Simulation summary

1. monoclinic Bi1 Sb2 Sc1 Se2 Te4 (Pm, monoclinic), +0.5% (010) biaxial strain: r2SCAN+D3(BJ) total energy per atom referenced to zero strain 0.276 meV per atom, mean in-plane stress σ_∥ (positive = tensile) 0.284 GPa
2. MgCd2BeSSe3 (Pm): B3PW91 atomic volume 24.4 Å^3/atom
3. MnPdNi10 (C2/m): GGA-PBEsol density of states within about 0.4 eV of the Fermi energy 1.370 states/eV per atom, spin polarisation near the Fermi level -43.38 %, G_H 101.5 GPa, E_Hill 263.6 GPa, largest local spin magnetic moment μ_spin 3.203 μ_B, Hill-averaged Poisson ratio 0.298
4. CrB-type scandium monosilicide, under an applied pressure of 2.5 GPa: r2SCAN meta-GGA (remark: without LO-TO splitting) ω_max(Γ) 408 cm-1
5. Sn6SiO8 (F-43m): MACE-MPA-0+D3(BJ) (machine-learned potential) atomic volume 17.9 Å^3/atom [observed: Sn6SiO8 (P63mc): volume = 18.77 Å³/atom (diffraction)]
6. tetragonal Hf1 Ru1 Ti4 (P4/mmm, tetragonal): r2SCAN meta-GGA density of states within about 0.2 eV of the Fermi energy 1.116 states/eV per atom, direction-averaged ω_p 4.242 eV, bare in-plane plasma frequency ω_p,ab 4.726 eV, c-axis unscreened plasma energy 3.049 eV, direction-averaged ρλ 9.711 10⁻¹⁶ Ω m², ρλ perpendicular to the c-axis 7.818 10⁻¹⁶ Ω m²
7. Ti8Ni2AgPd (I4/mmm): HSE06 hybrid DFT enthalpy of formation -0.27 eV/atom
8. 1T-tantalum ditelluride (P-3m1, trigonal): rev-vdW-DF2 (remark: without LO-TO splitting) ω_max(Γ) 210 cm-1
9. NbMo7 (P4/mmm): PET-OMat-S (machine-learned potential) G_H 102.7 GPa, E_Hill 269.4 GPa, elastic constant C11 369.0 GPa, elastic constant C12 199.7 GPa, elastic constant C13 147.2 GPa, elastic constant C33 419.6 GPa
10. trigonal ordered WSe1.5Te0.5 (P3m1, trigonal), +1.5% (0001) biaxial strain: optB88-vdW atomic volume 23.3 Å^3/atom
11. tetragonal As2 Ba2 Ca2 O1 (I4/mmm, tetragonal): SevenNet-0 (machine-learned potential) (remark: without LO-TO splitting) ω_max(Γ) 236 cm-1
12. tetragonal ordered CdS0.6Se0.4 (I-4m2, tetragonal), -2% uniaxial deformation along [001]: SevenNet-l3i5 (machine-learned potential) atomic volume 27.5 Å^3/atom
13. orthorhombic Cu1 Ru1 Zr4 (Cmmm, orthorhombic), -0.5% (100) biaxial strain: r2SCAN meta-GGA (remark: without LO-TO splitting) ω_max(Γ) 232 cm-1
14. orthorhombic ordered Mg0.2Cd0.4Hg0.4Te (Imm2, orthorhombic): GGA-PBEsol atomic volume 34.1 Å^3/atom
15. tetragonal Ba4 In1 Zn1 (P4/mmm, tetragonal), in the Sr4ZnIn lattice: MS0 density of states within about 0.2 eV of the Fermi energy 0.731 states/eV per atom
16. triclinic Ag1 Ga1 P2 S1 Se5 (P1, triclinic): PBEsol+D3(BJ) atomic volume 21.2 Å^3/atom
17. tetragonal Mo1 Si1 V1 (P4/nmm, tetragonal): SCAN density of states within about 0.2 eV of the Fermi energy 0.600 states/eV per atom
18. orthorhombic Cd1 O5 Ti2 (Cmcm, orthorhombic): r2SCAN meta-GGA max. Γ phonon freq. (computed cell) 970.2 cm-1
19. HfTi2Ag3 (P4/mmm): PET-OMat-S (machine-learned potential) enthalpy of formation 0.08 eV/atom
20. Nb3V3C2N4 (P3m1): N12 atomic volume 9.6 Å^3/atom
21. tetragonal Pt2 Rh1 Zn1 (I-4m2, tetragonal): PET-OMat-S (machine-learned potential) elastic constant C44 98.44 GPa, Hill-averaged Poisson ratio 0.351, longitudinal wave speed c_L in a polycrystal 4.356 km s⁻¹, v_t (polycrystal) 2.086 km s⁻¹, elastic-constant Debye temperature T_D 284.3 K
22. rhombohedral Al2 Se6 Zn3 (R3, rhombohedral): v2-sregTM directional harmonic mean hole mass ⟨1/m_h*⟩⁻¹ 0.963 mₑ
23. monoclinic Cd1 Hg1 Mg1 Se3 (Cm, monoclinic): GGA-PBEsol (remark: doubtful) mean high-frequency relative permittivity 8.001, lattice thermal conductivity at 300 K, averaged over x, y and z 1.733 W m-1 K-1, average κ_L at 300 K (isotopically pure) 1.746 W m-1 K-1, directionally averaged long-wavelength refractive index 2.829
24. WSTe (P-3m1): r2SCAN+rVV10 calculated E_g (direct) 1.586 eV